According to r2SCAN, CrSrO₂ (I-42d, tetragonal) has a heat of formation of -2.21 eV/atom.

According to r2SCAN, monoclinic ScOF (P21/c) has an average volume per atom of 11.4 Å³ per atom. As measured, it has a volume of 11.46 Å³/atom (diffraction).

According to PBE, Be₄Ni₃B₃ (P6₃mc, hexagonal) has a total magnetic moment per atom of 0.00 Bohr magnetons per atom.

At the r2SCAN level, OsMg₃H₆ (Cc, monoclinic) shows an average volume per atom of 10.4 Å³ per atom.

At the PBE level, ReO₂ (Pa-3, cubic) shows an average volume per atom of 10.3 Å³ per atom. In the lab, ReO2 (Pbcn) shows a volume of 10.41 Å³/atom (diffraction).

According to r2SCAN, Zn₂Au₄Sc₃ (Amm2, orthorhombic) has a shear modulus μ of 29 GPa and an elastic modulus (E) of 80 GPa.

At the HSE06 with spin-orbit coupling level, Cs2CuSb (Cmcm) shows a minimum direct gap minus fundamental gap from HSE06 with spin-orbit coupling of 0.00 eV and a HSE06 band gap reduction due to spin-orbit coupling of 0.00 eV.

At the r2SCAN+U level, VMnBr₄ (P2₁/c, monoclinic) shows a heat of formation of -1.18 eV/atom.

At the r2SCAN+D4 level, BOF (Pca2₁, orthorhombic) shows a heat of formation of -2.77 eV/atom. Experimentally, B3O3F3 (phase not stated) has a formation enthalpy of -2454 kJ/mol (298.15 K, solution calorimetry).

At the r2SCAN level, ThS₂O₈ (I-4m2, tetragonal) shows an average volume per atom of 13.5 Å³ per atom.

According to HSE06, VLiN₂ (Pna2₁, orthorhombic) has a computed min. direct gap of 2.75 eV and a D_calc of 3.21 g cm⁻³.

At the r2SCAN+rVV10 level, FeCsSbAs (I4/mmm, tetragonal) shows a D_calc of 5.35 g cm⁻³, an energy relative to the most stable decomposition products of 73 meV per atom, a cohesive energy of the solid of 3.22 eV/atom and a density of states at the Fermi energy of 0.42 per eV per atom.